DFT results

We ran PET-OMat-S (machine-learned potential) on MnFe in Cmmm and found that its atomic volume is 11.2 A^3/atom. When ScNiBi2 in P4/nmm (1 GPa) is calculated with DFT-PBEsol, the atomic volume is 21.3 A^3/atom. When La4Ni8AgHgSb6 in I-42m is calculated with DFT-r2SCAN, the atomic volume is 19.9 A^3/atom. When CoNiAl2 in Pmma (+1% biaxial strain parallel to (010)) is calculated with PET-OMat-S (machine-learned potential), the atomic volume is 11.9 A^3/atom. We ran SevenNet-0 (machine-learned potential) on In6N4PAs in P3m1 and found that its atomic volume is 19.5 A^3/atom. When CaZnGe in P63/mmc is calculated with SevenNet-l3i5 (machine-learned potential), the atomic volume is 22.2 A^3/atom. When CrCo4Ga3 in P4/mmm (4 GPa) is calculated with PET-OMat-S (machine-learned potential), the atomic volume is 11.6 A^3/atom. When Al3Sb2As in Cmcm (ε_[001] = +1.2%, uniaxial) is calculated with PET-MAD-S 1.6 (machine-learned potential), the atomic volume is 21.8 A^3/atom. When ZrTiVN3 in P3m1 (+1.6% biaxial strain in the (0001) plane) is calculated with DFT-r2SCAN, the atomic volume is 10.3 A^3/atom. When InGa7Te2Se6 in P3m1 is calculated with r2SCAN+D3(BJ), the atomic volume is 26.5 A^3/atom. We ran r2SCAN+rVV10 on Mo3B2 in P4/mbm and found that its atomic volume is 11.3 A^3/atom. We ran DFT-r2SCAN on Mg5PbSSe5 in R3 and found that its atomic volume is 27.2 A^3/atom. We ran OFR2 on In5Au2SnSb in Imm2 and found that its atomic volume is 25.8 A^3/atom. We ran DFT-PBEsol on Sc4WMn5 in P4/mmm (AFM stacking of FM (100) layers) and found that its atomic volume is 15.0 A^3/atom. When KBiSTe in R3m (R3m-ordered, unlike-pair fraction 50%) is calculated with DFT-r2SCAN, the atomic volume is 32.0 A^3/atom. We ran DFT-r2SCAN on Hf2TiWNi2Si6 in Cm and found that its atomic volume is 14.8 A^3/atom. We ran DFT-r2SCAN on Ti2PdNiSi4 in Pm (ε_[010] = -1.2%, uniaxial) and found that its atomic volume is 13.6 A^3/atom. We ran r2SCAN+rVV10 on C4N5Se3 in P-1 and found that its atomic volume is 14.4 A^3/atom. When BaIr2BAs in I4mm is calculated with PET-OMAD-S (machine-learned potential), the atomic volume is 19.0 A^3/atom. We ran DFT-HSE06 on Ba2InBi5 in I4mm (-2.4% uniaxial strain along [110]) and found that its atomic volume is 33.9 A^3/atom. We ran DFT-r2SCAN on MgIrAgIn in F-43m and found that its atomic volume is 17.0 A^3/atom. Experimentally, unstrained NbC (Fm-3m) has a volume of 11.16 Å³/atom (diffraction). We ran DFT-PBEsol on rock salt niobium monocarbide (-0.8% biaxial strain parallel to (110)) and found that its atomic volume is 10.9 A^3/atom. When LaO2 in C2/m is calculated with SevenNet-l3i5 (machine-learned potential), the atomic volume is 15.7 A^3/atom. When AuIn2 (Fm-3m) is measured, the volume is 22.91 Å³/atom (diffraction). When fluorite-type AuIn2 is calculated with DFT-r2SCAN, the atomic volume is 23.7 A^3/atom. When CoAu2Ni3Si6 in P4mm is calculated with vdW-DF2, the atomic volume is 14.9 A^3/atom. We ran rev-vdW-DF2 on TaW3Se8 in Imm2 and found that its atomic volume is 20.9 A^3/atom. When NaRuO3 in R-3m is calculated with DFT-r2SCAN, the atomic volume is 12.7 A^3/atom. We ran DFT-PBEsol on Hf5Bi4 in I4/m (-0.8% biaxial strain in the (001) plane) and found that its atomic volume is 24.9 A^3/atom. We ran DFT-r2SCAN on InGaAl5Sb7 in R3m and found that its atomic volume is 30.2 A^3/atom. As measured, GeS2 (I-42d) has a volume of 22.88 Å³/atom (diffraction). When germanium disulfide (GeS2) in Pa-3 is calculated with rev-vdW-DF2, the atomic volume is 18.2 A^3/atom. When W3S2Se2Te2 in P3m1 is calculated with r2SCAN+D3(BJ), the atomic volume is 21.7 A^3/atom. As measured, BaCu2O2 (I41/amd) has a volume of 16.48 Å³/atom (diffraction). We ran rigid-ion Morse (force field) on BaCu2O2 in I41/amd (remark: doubtful: it relaxed to a cell whose proportions differ from the given one's by over 8%) and found that its atomic volume is 16.0 A^3/atom.